* trigonal Mg<sub>3</sub>La<sub>3</sub>Au<sub>2</sub>In [No. 157], Zn<sub>Mg</sub>, substituted fraction x = 1/9: vdW-DF3-opt2 density of states within about 0.4 eV of the Fermi energy 0.762 states/eV per atom
* orthorhombic HfTiZrNi<sub>4</sub>Si<sub>4</sub> [No. 44]: HSE06 bulk modulus 186 GPa
* orthorhombic TaNbMoP<sub>3</sub> [No. 38], Hf<sub>Nb</sub>, substituted fraction x = 1/5: r²SCAN+rVV10 energy of substitution -0.31 eV
* triclinic Cd<sub>2</sub>Hg<sub>8</sub>S<sub>5</sub>Se<sub>5</sub> [No. 1]: PBEsol calculated electronic gap between occupied and empty levels 0.000 eV
* tetragonal TaNi<sub>6</sub>Al [No. 123]: PBEsol density of states within about 0.4 eV of the Fermi energy 0.343 states/eV per atom
* tetragonal HfZr<sub>4</sub>Zn<sub>5</sub>(1 1 0) surface [No. 123], 9.3 Å thick film: HISS calculated bandgap energy 0.00 eV
* V5Mo3 [P4/mmm], Nb substituting for Mo (site 2 of 2), 1 in 12: MACE-MPA-0 (machine-learned potential) energy of substitution 0.51 eV
* monoclinic LaY<sub>3</sub>Co<sub>2</sub>In<sub>2</sub> [No. 8]: PET-OMat-S (machine-learned potential) bulk modulus 53 GPa
* cubic V<sub>3</sub>Te [No. 223]: MS0 density of states within about 0.4 eV of the Fermi energy 0.613 states/eV per atom
* orthorhombic La<sub>4</sub>Cu<sub>3</sub>S<sub>4</sub>O<sub>4</sub> [No. 42], neutral V<sub>Cu</sub> (site 2 of 2), 30-atom simulation cell: r²SCAN+rVV10 density of states within about 0.4 eV of the Fermi energy 0.461 states/eV per atom
* rhombohedral Zn<sub>3</sub>In<sub>2</sub>Se<sub>6</sub> [No. 146], Sb<sub>Se</sub> (site 1 of 4), substituted fraction x = 1/18: PET-MAD-S 1.6+D3(BJ) (machine-learned potential) energy of substitution 2.23 eV
* trigonal Pt<sub>2</sub>NiCu<sub>9</sub>(0001) surface [No. 164], 18.8 Å thick film: r²SCAN+rVV10 γ<sub>surf</sub> 1.85 J m-2
* cubic HfVF<sub>6</sub> [No. 225]: HSE06 lattice constant a 8.157 Å [observed: a = 8.042 Å (diffraction)]
* PtGeS2Se [C2/m], neutral S vacancy (2-fold site), 30-atom cell, from the pure elements: r²SCAN+rVV10 energy of formation 2.29 eV
* Ca6Au5Cu [C2/m]: r²SCAN+SOC density of states within about 0.4 eV of the Fermi energy 0.573 states/eV per atom
* tetragonal Fe<sub>6</sub>CoPt<sub>2</sub>Ni(1 1 0) surface [No. 99], 5.8 Å thick film: PBEsol density of states within about 0.2 eV of the Fermi energy 0.891 states/eV per atom, max. atomic spin moment m<sub>s</sub> 3.189 μB